orthorhombic I (Cmce): calculated and measured properties

Density. Experiment gives 4.93 g/cm³ (I2 molecular solid, 298 K), 4.953 g/cm³ (298 K, X-ray), 4.9 g/cm³ (298 K) and 4.95 g/cm³ (printed as specific gravity). Calculations give 5.249 g/cm³ with rev-vdW-DF2, 5.18 g/cm³ with r²SCAN+rVV10, 5.06 g/cm³ with r²SCAN+D3 and 5.064 g/cm³ with r²SCAN+D3(BJ).

Bulk modulus. Experiment gives 8.37 GPa (298 K, isothermal), 7.7 GPa (298 K) and 8.4 GPa (isothermal, piston-cylinder compression). Calculations give 14 GPa with r²SCAN+rVV10.

Debye temperature. In the lab it is 109 K (calorimetric). Calculations give 122 K with vdW-DF3-opt2, 92.8 K with DFT (r2SCAN), 106 K with OFR2, 119 K with optB86b-vdW, 132 K with HSE06+D3, 96.3 K with r²SCAN0, 117 K with rev-vdW-DF2, 109 K with r²SCAN+D3, 124 K with vdW-DF-cx, 117 K with PBE+D3, 65.1 K with revTPSS, 104 K with DFT (PBEsol), 77 K with PBE0 and 128 K with DFT-LDA.

Cohesive energy. In the lab it is 1.11 eV per atom (orthorhombic). Calculations give 1.18 eV/atom with the RPA on formation and cohesion (on r²SCAN's orbitals), 1.45 eV/atom with r²SCAN+rVV10, 1.25 eV/atom with diffusion Monte Carlo on cohesion (with LDA's fixed nodes) and 1.25 eV/atom with DFT (r2SCAN).

Band gap. Experiment gives 1.24 eV. Calculations give 0.42 eV with DFT-LDA, 1.74 eV with an optimally tuned hybrid with spin-orbit coupling, on the r²SCAN+rVV10 structure, 1.34 eV with LAK, on the r²SCAN+rVV10 structure, 2.76 eV with PBE0, 1.67 eV with GW (G0W0 from r²SCAN), 1.68 eV with hybrid DFT (HSE06), 1.11 eV with HLE17, on the r²SCAN+rVV10 structure, 0.79 eV with rev-vdW-DF2, 1.13 eV with r²SCAN-L, 1.61 eV with evGW0@PBEsol, 2.08 eV with evGW0, on the r²SCAN+rVV10 structure, 0.79 eV with DFT (PBEsol), 6.29 eV with LC-ωPBE, on the r²SCAN+rVV10 structure and 1.67 eV with GLLB-SC, on the r²SCAN+rVV10 structure.

Volume. Measurements give 42.63 Å³/atom (diffraction). Calculations give 44.53 Å³/atom with r²SCANh, 42.19 Å³/atom with r²SCAN+D4, 40.39 Å³/atom with PET-MAD-S 1.6+D3(BJ) (machine-learned potential), 41.47 Å³/atom with rVV10, 39.66 Å³/atom with DFT (PBEsol), 47.39 Å³/atom with vdW-DF2, 48.99 Å³/atom with PBE0, 48.56 Å³/atom with hybrid DFT (HSE06), 44.18 Å³/atom with r²SCAN-L, 36.17 Å³/atom with DFT-LDA, 44.17 Å³/atom with DFT (r2SCAN), 39.73 Å³/atom with PBE+D3, 35.66 Å³/atom with PBEsol+D3(BJ) and 38.73 Å³/atom with vdW-DF-cx.